Simulation summary

1. GeHfO3 (space group Amm2), at 9 GPa: DFT (PBE) atomic volume 13 Å3/atom
2. Ag₃AsSe₃ (space group R3c, #161), +0.5% (0001) biaxial strain: DFT (PBEsol) atomic volume 22 Å3/atom; vs experiment: unstrained Ag3AsSe3 (R3c): volume = 23.06 Å³/atom (diffraction)
3. CdZnSeTe (space group R3m, #160): PET-OMat-S (machine-learned potential) atomic volume 30 Å3/atom
4. InGaSeTe (space group Ima2, #46): DFT-LDA atomic volume 26 Å3/atom
5. V4ZrN5 (space group R-3m): PET-OMat-S (machine-learned potential) atomic volume 9 Å3/atom
6. AlPb₂TaO₆ (space group Fm3̄m, #225): SevenNet-0 (machine-learned potential) atomic volume 12 Å3/atom
7. CaPbRu2O6 (space group P4/mmm): MACE-MPA-0 (machine-learned potential) atomic volume 13 Å3/atom
8. NbSSe (space group R3m): DFT-LDA atomic volume 19 Å3/atom
9. Na₄AgAlSn₂ (space group C2/m, #12), +1% [001] uniaxial strain: DFT (PBEsol) atomic volume 26 Å3/atom
10. ScN (scandium nitride) (space group P6̄m2, #187): LAK atomic volume 12 Å3/atom; vs experiment: ScN (Fm-3m): volume = 10.94 Å³/atom (diffraction)
11. Cd₆S₂Se₃Te (space group P31m, #157), +1.2% [0001] uniaxial strain: MACE-MPA-0 (machine-learned potential) atomic volume 30 Å3/atom
12. Li₆SbBi (space group R3̄m, #166), +0.5% (0001) biaxial strain: DFT (PBE) atomic volume 19 Å3/atom
13. BiRuO3 (space group R3c), +1.5% biaxial strain in the (0001) plane: DFT (PBE) atomic volume 12 Å3/atom
14. Sc₂YGa₂N₅ (space group R3m, #160): DFT (PBEsol) atomic volume 11 Å3/atom
15. Ti₃Ta₅C₄ (space group P3m1, #156), -0.5% [0001] uniaxial strain: DFT (PBE) atomic volume 13 Å3/atom
16. GeSiO₄ (space group Fmmm, #69), under 3 GPa: rigid-ion Morse (force field) atomic volume 19 Å3/atom
17. TiPt₂NiSi₄ (space group Pm, #6): DFT (PBEsol) atomic volume 14 Å3/atom
18. Y₂ScGaN₄ (space group I4/mmm, #139): SevenNet-l3i5 (machine-learned potential) atomic volume 13 Å3/atom
19. Cd6S3Se2Te (space group P4/mmm), at 4 GPa: CHGNet 0.3.0 (machine-learned potential) atomic volume 22 Å3/atom
20. ZnS (space group F-43m), at 12 GPa: DFT (PBEsol) atomic volume 17 Å3/atom; vs experiment: ZnS (F-43m) at ambient pressure: volume = 19.84 Å³/atom (diffraction)
21. low quartz (silica), +2.4% (0001) biaxial strain: Vashishta (force field) atomic volume 13 Å3/atom; vs experiment: unstrained SiO2 (P3221): volume = 12.55 Å³/atom (diffraction)
22. Cs₂NaFeF₆ (space group Fm3̄m, #225), -1.5% (001) biaxial strain: SevenNet-0 (machine-learned potential) atomic volume 17 Å3/atom; vs experiment: unstrained Cs2NaFeF6 (Fm-3m): volume = 16.68 Å³/atom (diffraction)
23. TaW2N3 (space group I4/mmm): DFT (PBEsol) atomic volume 11 Å3/atom
24. IrMn (space group C2/m, #12), -1.5% (001) biaxial strain: DFT (PBEsol) atomic volume 13 Å3/atom; vs experiment: unstrained IrMn (P4/mmm): volume = 13.53 Å³/atom (diffraction)